Computed values

Compound & Space group & System & expt. & Functional & Remark & Result \\
\hline
Ti$_{8}$C$_{2}$N$_{3}$ & No. 12 & element: Ti & - & r²SCAN, harmonic & - & single-axis r.m.s. atomic displacement √⟨u²⟩ of Ti at T = 298 K (r2SCAN meta-GGA) 0.057 Å \\
cadmium manganese tin oxide (CdMnSnO$_{4}$) & No. 91 & - & - & r²SCAN+U & - & computed band gap E$_{g}$ 0.45 eV \\
nickel gallium silicide (Ni$_{6}$GaSi) & No. 225 & double counting: fixed, bands: r2scan, kelvin: 600 & - & r²SCAN+DMFT at 600 K with a fixed double counting & with mostly assumed scattering & electronic contribution to the thermal conductivity of the paramagnetic phase at 600 K (DMFT) 29.1 W/(m K) \\
double perovskite bismuth nickel manganese oxide & No. 14 & - & - & Meep, on r²SCAN with the gap of HSE06 & - & wire-grid polarizer extinction ratio at 365 nm 18.3 dB; wire-grid transmission for the passed polarisation at 365 nm 72 % \\
ordered Mg$_{0.5}$Cd$_{0.5}$Te & No. 115 & - & - & TASK & - & computed band gap E$_{g}$ 2.97 eV \\
copper tantalum oxide (Cu$_{2}$Ta$_{4}$O$_{11}$) & No. 15 & (10-1) surface plane & - & r2SCAN & - & surface energy 1.08 J m-2 \\
Ta$_{5}$GaSn$_{2}$ intermetallic & No. 140 & (211) surface plane & - & r2SCAN & - & surface energy 2.08 J m-2 \\
ErFe6Ga6 & Immm, No. 71 & - & - & r2SCAN & - & crystallographic density D$_{x}$ 8.34 g/cm³; energy relative to competing phases -17 meV atom⁻¹; electronic density of states at the Fermi level N(E$_{F}$) 0.39 per eV per atom \\
copper aluminum selenide (CuAl$_{2}$Se$_{4}$) & No. 121 & - & - & anisotropic Eliashberg theory in r²SCAN & - & anisotropic Eliashberg Tc with the r2SCAN functional (incl. SOC correction, if any) 0.0 K \\
titanium vanadium sulfide (Ti$_{3}$VS$_{6}$) & No. 148 & (11-26) surface plane & - & r2SCAN & - & work function 4.60 eV \\
AgMg2GaS4 & I-42m & - & - & r2SCAN & - & crystallographic density D$_{x}$ 3.33 g/cm³; energy relative to competing phases 12 meV atom⁻¹; cohesive energy of the solid 3.76 eV per atom \\
ZnAlPS & R3m & - & - & phonons at Γ and the response to a field (r²SCAN+rVV10) & - & static relative permittivity supplied to AMSET 9.1; effective polar optical phonon energy 47 meV \\
barium indium oxide (Ba$_{8}$In$_{8}$O$_{19}$) & No. 8 & - & - & r²SCANh & - & computed band gap E$_{g}$ 2.53 eV \\
scandium magnesium nitride (Sc$_{2}$MgN) & No. 59 & - & - & r²SCAN, at 300 K with vibrations & - & equilibrium volume at 300 K (r2SCAN + phonons) 17.66 Å³/atom \\
scandium vanadium oxide (ScV$_{2}$O$_{6}$) & No. 8 & temperature: 300 & - & Boltzmann equation in the hybrid HSE06 & without scattering by spins & mean phonon thermal conductivity at 300 K from Boltzmann transport with the HSE06 hybrid functional 2.75 W/(m K); smallest eigenvalue of κ$_{lat}$ (HSE06, phonon BTE, T = 300 K) 1.91 W/(m K); max-to-min anisotropy ratio of the phonon thermal conductivity at 300 K from HSE06 BTE calculations 1.97 \\
BaGe$_{7}$P$_{12}$ & No. 148 & - & band gap 1.6 eV (powder, diffuse reflectance) & HSE06 & - & computed band gap E$_{g}$ 1.64 eV \\
A15 SnZr$_{3}$ & - & (211) surface plane & - & r2SCAN & - & surface energy 1.53 J m-2 \\
samarium copper sulfide (SmCuS$_{2}$) & No. 14 & - & - & r²SCAN+rVV10 & - & shear modulus G 46 GPa; Young's modulus 117 GPa \\
monoclinic iron phosphate & No. 14 & - & volume 13.69 Å³/atom (295 K, diffraction) & r²SCAN+U & - & mean atomic volume 13.9 Å³/atom \\
PuPd$_{8}$ intermetallic & No. 139 & (101) surface plane & - & r2SCAN & - & work function 4.62 eV \\
iron zinc germanide (Fe$_{9}$ZnGe$_{2}$) & No. 123 & - & - & Meep, on r²SCAN & - & wire-grid polarizer extinction ratio at 365 nm 24.8 dB; wire-grid transmission for the passed polarisation at 365 nm 66 % \\
Ag$_{2}$TeSe$_{2}$ & No. 12 & (10-1) surface plane & - & r²SCAN+rVV10 & - & surface energy 0.37 J m-2 \\
K$_{2}$Te$_{3}$O$_{7}$ & No. 2 & - & - & r2SCAN & - & compression modulus 24 GPa \\
Sr2Pt3 & Cmce & - & - & the bands' velocities (r²SCAN, with PBEsol's spin-orbit correction) & - & plasma frequency (r2SCAN, with any SOC correction) 2.90 eV \\